Cd1 Mg3 O6 Zn2 [P3m1], at 7.5 gigapascals by HSE06@PBE => computed smallest direct gap 3.470 eV
Ag1 Al1 Cd2 S4 [Pmn2₁], +2% equibiaxial strain in (001) by HSE06@PBE => computed smallest direct gap 2.590 eV
ordered PbSe₀.₅Te₀.₅ [P4̄m2] by PBEsol => computed smallest direct gap 0.686 eV [observed: PbSe0.5Te0.5 (alloy, Fm-3m): band gap 0.3 eV (300 K, optical gap)]
ordered MoS₁.₅Se₀.₅ [P3m1] by PBE => computed smallest direct gap 1.322 eV
ordered Zr₀.₇₅Hf₀.₂₅O₂ [P4/mmm], at 3 gigapascals by HSE06@PBE => computed smallest direct gap 5.452 eV
Cd1 Cu2 Hf1 O4 [C2/m], +1% equibiaxial strain in (001) by PBE => computed smallest direct gap 1.366 eV
titanium orthosilicate [P2], at 5 gigapascals by r²SCAN => computed smallest direct gap 4.276 eV
CaTiO3 [Amm2] by GW (G₀W₀@PBE) => computed smallest direct gap 4.613 eV [observed: CaTiO3 (orthorhombic perovskite, Pnma): smallest direct gap 3.5 eV (Gamma-Gamma, approximate)]
Sc2Ge2Te5 [P-3m1], +2.4% uniaxial strain along [11-20], other dimensions held by HSEsol => computed smallest direct gap 1.052 eV
silica [P6₂22], +1.5% uniaxial deformation along [11̄00], cell otherwise fixed by GLLB-SC => computed smallest direct gap 9.901 eV [observed: unstrained SiO2 (P42/mnm): optical gap 8.75 eV (single crystal, 290 K, optical absorption threshold)]
In6 Se7 [P2₁/m], +2.4% equibiaxial strain in (001) by r2SCANh (remark: doubtful) => computed smallest direct gap 0.806 eV [observed: unstrained In6 Se7 (P21/m): smallest direct gap 0.81 eV (20 K, microthermoreflectance)]
Al1 As3 Ga2 [Imm2] by GW (G₀W₀@PBE) => computed smallest direct gap 1.802 eV
H2ZrMoO6 [R-3] by HSE06 => computed smallest direct gap 3.066 eV
ordered W₀.₂₅Mo₀.₇₅S₂ [Pmm2], (010) plane strained biaxially by +2%, remaining dimensions unchanged by HSE06@PBE => computed smallest direct gap 1.836 eV
Bi4 Ge1 Te7 [P3̄m1], uniaxial strain ∥ [11̄00]: -2.25% by HSE06@PBE => computed smallest direct gap 0.696 eV [observed: unstrained Bi4 Ge1 Te7 (layered, alternating Bi2Te3 quintuple and GeBi2Te4 septuple layers, PbBi4Te7 type, P-3m1): band gap 0.17 eV (single crystal, 23 K, ARPES)]
lanthanum tantalate [P2₁/c] by HSE06 => computed smallest direct gap 4.248 eV